Computed values

formula, space group, system, functional, calculated band gap [eV], observed
B2 potassium hydride, -, "(001) biaxial strain, ε = +1.2%", HSE06 hybrid DFT, 3.1, -
CaZnSiTe4, I-4, -, HLE17, 1.8, -
CuYTe2, R3m, on the lattice of CuInTe2, GW (G0W0@r2SCAN), 0.6, "unstrained CuYTe2 (low-temperature trigonal, P-3m1): band gap = 0.6 eV (ceramic)"
TmSc2O4I, P4/mmm, -, r2SCAN meta-GGA, 0.0, -
LaScNi2Ga2, P-3m1, on the lattice of LaScNi2Sn2, HSE06 hybrid DFT, 0.0, -
zincblende magnesium telluride, -, -, rSCAN, 3.0, band gap = 3.67 eV (2 K)
Al₂GeRb₂Si, Amm2, -, GW (G0W0@r2SCAN), 0.5, -
Cu₃S₄Sb, P4̄3m, uniaxially strained by +2.4% along [111], optB88-vdW, 0.0, "unstrained Cu3S4Sb (famatinite, I-42m): band gap = 0.74 eV (298 K)"
Ba₄BrClP₂, P2/m, -, DD-r2SCANH, 2.5, -
Pb2CdSe2Te, P3m1, -, HSE06 hybrid DFT, 0.7, -
HfMoTaW, Pmmm, -, HSE06 hybrid DFT, 0.0, -
Pt6GaGe, I-42m, -, HSE06 hybrid DFT, 0.0, -